Calculated properties

[WC] CrPdOSe [Pm], uniaxially strained by -0.8% along [001]: density of states within about 0.4 eV of the Fermi level = 0.595 states/eV per atom, largest spin moment on one atom = 2.416 μB
[GGA-PBE] magnesite (MgCO3) [R-3c], ε_biax = +3% in the (11-20) plane, all other strains zero: mean distance to the nearest neighbour = 1.471 Å, shortest distance from Mg to its first shell of neighbours = 2.148 Å, longest distance from Mg to its first shell of neighbours = 2.208 Å
[GGA-PBEsol] awaruite (Ni3Fe): density of states within about 0.2 eV of the Fermi level = 0.761 states/eV per atom, mean Fermi velocity = 2.869 10⁵ m/s, spin polarisation near the Fermi level = -59.09 %, shear modulus (Hill average) = 107.8 GPa, Young's modulus (Hill average) = 278.7 GPa, elastic constant C11 = 315.2 GPa [experiment: C11 = 250.8 GPa (rectangular parallelepiped resonance)]
[GGA-PBEsol] Ta3VO10 [Pm], biaxially strained by +1.6% in the (001) plane: energy relative to the unstrained cell = 5.424 meV/atom, mean in-plane stress, positive in tension = 4.171 GPa
[r²SCAN] ordered Hf0.75Zr0.25O2 [Amm2], biaxially strained by -0.8% in the (100) plane: volume = 10.9 Å³ per atom
[PBE+D3(BJ)] In2PI [R3m], under 2 GPa pressure: volume = 31.0 Å³ per atom
[GGA-PBE] PtNi5 [Cmmm], uniaxially strained by -2% along [001]: longest distance from Ni to its first shell of neighbours = 2.607 Å, mean transverse strain = 0.777 %
[PBE+D3(BJ)] zinc-blende GaBi: density of states within about 0.2 eV of the Fermi level = 0.096 states/eV per atom
[GGA-PBEsol] CoMnAs2 [Pmn21], under 8 GPa pressure: net magnetic moment = 0.24 μB per atom
[GGA-PBE] Ag3As [P63/mmc]: density of states within about 0.2 eV of the Fermi level = 0.210 states/eV per atom
[PBE+D3(BJ)] Co5MnO12 [C2/m]: net magnetic moment = 0.42 μB per atom
[Stillinger-Weber (force field)] Cd4S3Se [Pmm2], +1.6% biaxial strain in the (001) plane, other dimensions held: energy relative to the unstrained cell = 5.549 meV/atom, mean in-plane stress, positive in tension = 2.114 GPa
[GGA-PBEsol] TiSiC2 [P3m1]: calculated band gap = 1.05 eV
[GGA-PBEsol] ErCoAgB2 [I-4m2]: formation energy = -0.07 eV per atom
[GGA-PBE] HfTi2Nb2N5 [R3m], uniaxially strained by -2% along [0001]: energy relative to the unstrained cell = 4.803 meV/atom, uniaxial stress, positive in tension = -6.999 GPa
[PET-MAD-S 1.6+D3(BJ) (machine-learned potential)] YSc2N3 [P-3m1]: bulk modulus = 176 GPa
[GGA-PBEsol] CdHg2S3 [Cm], biaxially strained by -3% in the (100) plane: longest distance from S to its first shell of neighbours = 2.535 Å, strain normal to the (100) plane = 2.930 %
[DFT-LDA] ordered Hf0.5Zr0.5TaSi2 [Pmm2]: formation energy = -0.39 eV per atom
[SevenNet-0 (machine-learned potential)] RhCo3 [Cmc21]: shear modulus (Hill average) = 57.12 GPa, Young's modulus (Hill average) = 154.0 GPa, Poisson's ratio (Hill average) = 0.348, longitudinal speed of sound in a polycrystal = 4.964 km/s, transverse speed of sound in a polycrystal = 2.394 km/s, elastic Debye temperature = 353.4 K
[GGA-PBE] CSi9 [Cm], -3.6% uniaxial strain along [001]: density of states within about 0.2 eV of the Fermi level = 0.050 states/eV per atom, energy relative to the unstrained cell = 15.31 meV/atom, uniaxial stress, positive in tension = -7.468 GPa
[DFT-LDA] InGa3Sb4 [R3m]: volume = 29.1 Å³ per atom
[GGA-PBEsol] NbTi3O8 [Pmm2]: lattice constant a = 3.845 Å, lattice constant b = 6.057 Å, lattice constant c = 8.921 Å, density = 2.914 g/cm³, mean distance to the nearest neighbour = 1.869 Å, shortest distance from O to its first shell of neighbours = 1.791 Å
[GGA-PBE] ordered CuIn0.5Al0.5Se2 [P-3m1]: hole mass (harmonic mean over directions) = 0.622 m_e
[WC] Nb2RuCo3 [P63/mmc]: calculated band gap = 0.00 eV
[DFT-LDA] ZrMoN2 [P-3m1] (remark: doubtful): density of states within about 0.2 eV of the Fermi level = 0.320 states/eV per atom
[GGA-PBE] Sc3NbN4 [Pm-3m], in the unit cell of HfSc3N4: density of states within about 0.2 eV of the Fermi level = 0.212 states/eV per atom
[PET-OMAD-S (machine-learned potential)] In4As3N [P-43m]: volume = 24.6 Å³ per atom
[GGA-PBE] Hf3V3C4 [P3m1]: density of states within about 0.2 eV of the Fermi level = 0.466 states/eV per atom
[PET-OMat-S (machine-learned potential)] GaSc5N6 [P-6m2], uniaxially strained by -1.5% along [0001]: volume = 13.2 Å³ per atom
[PET-MAD-S 1.6 (machine-learned potential)] Sn3PbO4, sheet, +0.8% uniaxial strain in its plane, at right angles to a shortest lattice vector: energy relative to the unstrained cell = 0.544 meV/atom, uniaxial stress, positive in tension = 0.619 N/m
[PBE+U] GdSiNO2 [P63/mcm]: calculated gap between filled and empty bands at the mesh's k-points, which can be wider than the band gap (0 if under 0.1 eV) = 0.00 eV
[GGA-PBEsol] LiZnPS4 [I-4], -1.5% biaxial strain in the (001) plane: energy relative to the unstrained cell = 0.981 meV/atom, mean in-plane stress, positive in tension = -0.451 GPa